corundum-type In$_{2}$O$_{3}$ in R$\bar{3}$c
functional: HSE06 hybrid DFT
calculated smallest direct gap: 2.727 eV
experiment: In2O3 (Ia-3): optical gap = 3.7 eV

K$_{2}$La$_{2}$O$_{10}$V$_{3}$ in I4/mmm
functional: CHGNet 0.3.0 (machine-learned potential)
remark: without LO-TO splitting
highest zone-center phonon: 812 cm-1

F$_{4}$GaK in I$\bar{4}$m2
functional: HSE06@PBE
calculated band gap: 7.86 eV

AlNbO$_{4}$ in P$\bar{4}$m2, at 10 GPa
functional: optB86b-vdW
remark: doubtful
hole mass (harmonic mean over directions): 1.097 m_e

Bi$_{2}$Te$_{3}$ in R$\bar{3}$m, -1.5% biaxial strain in the (0001) plane
functional: PBE+D3(BJ)
lattice constant a: 4.318 Å
lattice constant c: 30.61 Å
density: 8.070 g/cm³
mean distance to the nearest neighbour: 3.090 Å
shortest distance from Bi to its first shell of neighbours: 3.056 Å
longest distance from Bi to its first shell of neighbours: 3.226 Å
experiment: unstrained Bi2Te3 (hexagonal, R-3m): density = 7.74 g/cm³ (298 K); unstrained Bi2Te3 (rhombohedral tetradymite, R-3m): a = 4.387, c = 30.498 Å (hexagonal setting, powder X-ray diffraction)

HfSe$_{6}$SnZr in P3m1
functional: rev-vdW-DF2
remark: doubtful: the gap is so narrow that the bands may be inverted
electron effective mass: 0.41 m_e

Ba$_{3}$HfO$_{9}$Ti$_{2}$ in Cmm2
functional: PBE0
calculated smallest direct gap: 4.758 eV

ordered TiCl$_{1.5}$I$_{1.5}$ in Amm2, +0.5% uniaxial strain along [100]
functional: PBE+D3(BJ)
volume: 29.6 Å³/atom

GeNiSiTi in Pm, +3% uniaxial strain along [100], other dimensions held
functional: DFT-LDA
density of states within about 0.2 eV of the Fermi level: 0.604 states/eV per atom

CO$_{8}$Si$_{3}$ in P3m1
functional: BLYP
remark: doubtful
hole mass (harmonic mean over directions): 1.387 m_e

Ge$_{2}$NiPt$_{7}$Si$_{6}$ in Pm, +1.6% uniaxial strain along [100]
functional: DFT (PBE)
calculated band gap: 0.00 eV

BrFe$_{2}$P in R$\bar{3}$m, at 6 GPa
functional: DFT (PBEsol)
lattice constant a: 3.370 Å
lattice constant c: 16.80 Å
density: 6.708 g/cm³
mean distance to the nearest neighbour: 2.290 Å
shortest distance from Br to its first shell of neighbours: 2.708 Å
longest distance from Br to its first shell of neighbours: 2.708 Å

HLiNb$_{2}$O$_{6}$ in R3, at 6 GPa
functional: DFT (PBE)
remark: doubtful
electron effective mass: 1.53 m_e

NbRu$_{2}$Ti in P4/mmm
functional: DFT (PBEsol)
density: 9.645 g/cm³
mean distance to the nearest neighbour: 2.652 Å
lattice constant a: 3.058 Å
lattice constant c: 6.314 Å
mean distance from the Nb site to its 14 nearest neighbours: 2.885 Å

ordered Ta$_{0.5}$Nb$_{0.5}$Mo in Pmmm, +1.5% shear strain between [010] and [001]
functional: DFT (PBEsol)
mean distance to the nearest neighbour: 2.742 Å
shortest distance from Nb to its first shell of neighbours: 2.742 Å
longest distance from Nb to its first shell of neighbours: 2.792 Å

beta-AlLi in Fd$\bar{3}$m
functional: DFT (PBEsol)
density: 1.785 g/cm³
experiment: density = 1.725 g/cm³ (δ, cubic)

HfSi$_{3}$Zr in Cc, -1.2% biaxial strain in the (001) plane
functional: r2SCAN meta-GGA
density of states within about 0.2 eV of the Fermi level: 0.443 states/eV per atom
energy relative to the unstrained cell: 2.380 meV/atom
mean in-plane stress, positive in tension: -2.038 GPa

PbMg2SeTe2 in Cm
functional: DFT (PBEsol)
electron effective mass: 0.52 m_e

HfO$_{6}$SnSr$_{2}$ in I4/m
functional: PBE0
calculated band gap: 6.68 eV

Fe$_{2}$MgO$_{4}$ in I4$_{1}$/amd
functional: WC
largest spin moment on one atom: 3.864 μB
experiment: Fe2MgO4 (spinel, Fd-3m): ordered moment = 3.89 μB (for Fe, Fe3+ on tetrahedral A site, 14 mol% Mg on A sites, neutron diffraction)

INaPb$_{2}$S$_{6}$ in Fm$\bar{3}$m
functional: SevenNet-0 (machine-learned potential)
remark: without LO-TO splitting
highest zone-center phonon: 357 cm-1

HfZr3N4 in R-3m
functional: PET-MAD-S 1.6 (machine-learned potential)
shear modulus (Hill average): 131.2 GPa
Young's modulus (Hill average): 326.0 GPa
elastic constant C11: 376.3 GPa
elastic constant C12: 110.1 GPa
elastic constant C13: 146.2 GPa
elastic constant C33: 338.4 GPa

TiPdSi2 in Pmn21, -4.5% biaxial strain in the (001) plane, other dimensions held
functional: DFT (PBE)
density of states within about 0.2 eV of the Fermi level: 0.396 states/eV per atom
energy relative to the unstrained cell: 71.39 meV/atom
mean in-plane stress, positive in tension: -19.59 GPa

La$_{2}$NiS$_{6}$Zn in R$\bar{3}$
functional: r2SCAN meta-GGA
calculated band gap: 0.00 eV

C$_{2}$K$_{2}$Pt in P$\bar{3}$m1, +3% uniaxial strain along [11-20]
functional: r2SCAN meta-GGA
calculated band gap: 1.02 eV

AsNiO3 in R-3c
functional: DFT (PBE)
remark: not the ground state
magnetic moment: 0.24 μB/atom

Zr2S3Se in P-6m2
functional: SevenNet-0 (machine-learned potential)
remark: doubtful: it includes the strain energy of another functional's geometry
formation energy: -1.34 eV/atom

MoO$_{3}$-II in P2$_{1}$/m
functional: GW (G0W0@PBE)
calculated smallest direct gap: 4.021 eV
experiment: MoO3 (orthorhombic alpha-MoO3, Pnma): smallest direct gap = 3.2 eV (nanostructure, diffuse reflectance spectroscopy)

Hf$_{4}$S$_{3}$Se$_{3}$Te$_{2}$, nanosheet, on the lattice of Pt4Se3S3Te2
functional: PBE+D3(BJ)
remark: doubtful
work function: 5.04 eV

monoclinic C$_{5}$Nb$_{6}$ in C2/m
functional: DFT (PBE)
density of states within about 0.4 eV of the Fermi level: 0.345 states/eV per atom

B2 NiSi in Pm-3m
functional: MACE-MPA-0 (machine-learned potential)
shear modulus (Hill average): 16.26 GPa
Young's modulus (Hill average): 47.26 GPa
elastic constant C11: 172.9 GPa
elastic constant C12: 166.2 GPa
elastic constant C44: 39.53 GPa
Poisson's ratio (Hill average): 0.453
experiment: NiSi (Pnma): Young's modulus = 132 GPa (average for polycrystalline thin film)

O$_{12}$SeW$_{3}$ in Pmmm
functional: DFT (PBE)
density of states within about 0.4 eV of the Fermi level: 0.173 states/eV per atom